With HSE06 hybrid DFT, we obtain for perovskite potassium trifluoromagnesate (Pm-3m, No. 221) a calculated minimum direct band gap of 9.76 eV.
Calculations on hexagonal calcium zinc oxysulfide (P63mc, No. 186) (structure from r2SCAN relaxation) with r2SCAN0 yield a calculated minimum direct band gap of 5.09 eV. Experiment gives it a band gap of 4.27 eV (powder, diffuse reflectance).
Calculations on sulvanite Cu3NbSe4 (P-43m) (on the r2SCAN structure) with r2SCANh yield a calculated minimum direct band gap of 2.62 eV. As measured, it has a smallest direct gap of 2.45 eV (powder, optical absorption).
With B3LYP, we obtain for spinel zinc chromite a calculated minimum direct band gap of 4.69 eV.